Computed values

intermetallic La₃Pd₂Ag [R3̄c] | SevenNet-0 (machine-learned potential) | volume 29.2 Å³/atom
ordered Sr₃Al₀.₅Ga₀.₅O [Fm3̄m] | DFT-r2SCAN | volume 27.2 Å³/atom
copper indium sulfide (CuInS₂) [Pnma] | DFT-HSE06 | volume 19.6 Å³/atom; vs measured: CuInS2 (I-42d): volume = 21.22 Å³/atom (diffraction)
aluminum gallium nitride AlGa₂N₃ [Cmc2₁] | DFT-r2SCAN | volume 11.1 Å³/atom
PdTl2Cl6 [Fm-3m] | DFT-HSE06 | volume 27.5 Å³/atom
barium iron phosphide BaFeP [P4/nmm] | DFT-PBEsol | volume 23.7 Å³/atom
intermetallic HfPtNiIn [F4̄3m] | MACE-MPA-0 (machine-learned potential) | volume 17.0 Å³/atom
ordered Y₂CoIn₁.₅Ga₀.₅ [Cm] | DFT-PBEsol | volume 21.8 Å³/atom
intermetallic Pd₄Au₃Sn [I4/mmm] | PET-OMAD-S (machine-learned potential) | volume 16.0 Å³/atom
silver sulphide (Ag₂S) [P2₁2₁2₁] | DFT-r2SCAN | volume 18.3 Å³/atom; vs measured: Ag2S (P21/c): volume = 18.93 Å³/atom (diffraction)
Ti₂Ta₂CoRu₃Al₈ [Fmm2] | DFT-PBEsol | volume 15.3 Å³/atom
lithium calcium iodide Li₂CaI₄ [C2/m] | DFT-HSE06 | volume 37.4 Å³/atom
intermetallic NbIr₃ [P6₃/mmc] | rVV10+SOC | volume 15.5 Å³/atom; vs measured: NbIr3 (Pm-3m): volume = 14.72 Å³/atom (diffraction)
Cs₂PbCl₂At₂ [I4/mmm] | DFT-r2SCAN | volume 45.7 Å³/atom
intermetallic Pd₂Ag₂Zn [I4/mmm] | DFT-r2SCAN | volume 15.4 Å³/atom
HfZr2Pt2Se10 [C2/m] | rev-vdW-DF2 | volume 24.0 Å³/atom
intermetallic LaYSc₈Ni₁₀ [I4/mmm] | DFT-r2SCAN | volume 16.5 Å³/atom
Ca2CdAsBi [Cmc21] | DFT-HSE06 | volume 28.9 Å³/atom
HfPt₂S₃Se₃ [Cm] | rVV10 | volume 22.1 Å³/atom
ordered In₀.₅Ga₀.₅As [P4̄m2] | PET-MAD-S 1.6 (machine-learned potential) | volume 25.6 Å³/atom
CoNi2Zn [R-3m] | SevenNet-l3i5 (machine-learned potential) | volume 11.5 Å³/atom
ordered HgSn₀.₅Si₀.₅P₂ [Ama2] | PET-MAD-S 1.6 (machine-learned potential) | volume 23.3 Å³/atom
intermetallic MgTaOs₂ [P4/mmm] | DFT-HSE06 | volume 15.3 Å³/atom
calcium iron oxide Ca₄FeO₅ [I4/m] | DFT-PBEsol | volume 12.7 Å³/atom
TaNb6 [I4/mmm] | SevenNet-0 (machine-learned potential) | volume 18.3 Å³/atom
MnFe [P-3m1] | DFT-PBEsol | volume 10.1 Å³/atom
ordered Sn₁.₅GeSi₀.₅C [Pm] | DFT-PBEsol | volume 21.0 Å³/atom
RbKMg6Cd2P6 [Fmm2] | DFT-r2SCAN | volume 24.2 Å³/atom
intermetallic SrCaAuAg [F4̄3m] | MACE-MPA-0 (machine-learned potential) | volume 27.3 Å³/atom
intermetallic NiCu₃Al₆ [P3m1] | DFT-PBEsol | volume 14.2 Å³/atom
intermetallic Pt₂PdIn₄ [R3̄m] | r2SCAN+rVV10 | volume 20.8 Å³/atom
CeSn3S8 [Pm-3m] | DFT-r2SCAN | volume 22.6 Å³/atom